Measurements on unstrained NiPS3 (C2/m) find an ordered moment of 1.05 μB (for Ni, by neutron diffraction).
Task: estimate the DFT (LDA) result for NiPS3 (nickel hexathiohypodiphosphate) in C2/m, no. 12 (+1% biaxial strain parallel to (001), zero out-of-plane strain).
Answer: maximum site-projected spin moment 0.968 μ_B

When unstrained Ba2MnMoO6 (Fm-3m) is measured, the ordered moment is 3.87 μB (for Mn, 1.5 K, neutron powder diffraction).
Task: estimate the RPBE result for Ba2MnMoO6 in Fm-3m, no. 225 (biaxially strained by +4.5% in the (001) plane).
Answer: maximum site-projected spin moment 4.009 μ_B

Q: What does DFT-r2SCAN give for Sr3Cr2WO9 in P63/mmc?
A: The maximum site-projected spin moment is 2.730 μ_B.

Q: What does DFT-PBEsol give for NiVSbO6 in Cc, no. 9 (keeping the NiVBiO6 lattice)?
A: The maximum site-projected spin moment is 1.440 μ_B.

Q: What does SCAN give for Mn2OS in R-3m, no. 166?
A: The maximum site-projected spin moment is 4.340 μ_B.

When unstrained MnS (α, Fm-3m) is measured, the ordered moment is 5 μB (for Mn, 4.2 K).
Task: estimate the DFT-PBE result for MnS (manganous sulfide) in I-4m2, no. 119 (+2% biaxial strain parallel to (001), zero out-of-plane strain).
Answer: maximum site-projected spin moment 3.948 μ_B, strain energy per atom 6.276 meV atom⁻¹ and half-trace of the in-plane stress tensor (compression negative) 2.201 GPa

Q: What does DFT-PBEsol give for Li4Fe3NiO8 in R-3m?
A: The maximum site-projected spin moment is 1.205 μ_B.

Q: What does PBE+U give for BaMnF5 in P212121, no. 19?
A: The maximum site-projected spin moment is 3.830 μ_B.

Task: estimate the DFT-r2SCAN result for Ba4HfCr3O12 in Cmmm.
Answer: maximum site-projected spin moment 2.190 μ_B

Task: estimate the PBE+U result for Li4NiTeO6 in C2, no. 5.
Answer: maximum site-projected spin moment 1.770 μ_B

Q: What does PBE+U give for BaSrCoO3 in C2/c, no. 15?
A: The maximum site-projected spin moment is 2.560 μ_B.

Task: estimate the DFT-PBE result for LaVO2S in P4/mmm, no. 123 (remark: not the ground state; doubtful).
Answer: maximum site-projected spin moment 1.298 μ_B

Task: estimate the PBE+U result for GdY3Fe4O12 in Pm, no. 6.
Answer: maximum site-projected spin moment 6.840 μ_B

Q: What does DFT-r2SCAN give for Rb2NaFeF6 in Fm-3m?
A: The maximum site-projected spin moment is 4.280 μ_B.

Q: What does DFT (LDA) give for CdMnSe2 in Cm, no. 8 (+1.6% biaxial strain parallel to (010), zero out-of-plane strain)?
A: The maximum site-projected spin moment is 4.580 μ_B.

Task: estimate the DFT-PBE result for K4Co7Pb2 in R-3m, no. 166.
Answer: maximum site-projected spin moment 1.790 μ_B

Task: estimate the DFT-PBE result for FeNbO4 (ferric niobate) in Cmmm, no. 65 (remark: not the ground state).
Answer: maximum site-projected spin moment 3.924 μ_B

Q: What does DFT-PBEsol give for VO2 (vanadium(IV) oxide) in I41/amd, no. 141 (remark: doubtful)?
A: The maximum site-projected spin moment is 1.048 μ_B.

Q: What does AM05 give for Na2LiFeF6 in P-3m1?
A: The maximum site-projected spin moment is 4.119 μ_B.

Q: What does PBE+U give for Ba2Co2CrF12 in P-1, no. 2?
A: The maximum site-projected spin moment is 3.040 μ_B.

Q: What does DFT-PBE give for Na2Co3Au in P63/mmc?
A: The maximum site-projected spin moment is 1.710 μ_B.

Q: What does PBE+U give for GdNi9Al2 in R-3m, no. 166?
A: The maximum site-projected spin moment is 6.910 μ_B.

Q: What does PBE+U give for Ba3SrNi2O6 in Cc, no. 9?
A: The maximum site-projected spin moment is 1.740 μ_B.

Q: What does DFT-HSE06 give for Ca2TiRuO6 in P4/mmm, no. 123 (remark: doubtful)?
A: The maximum site-projected spin moment is 1.126 μ_B.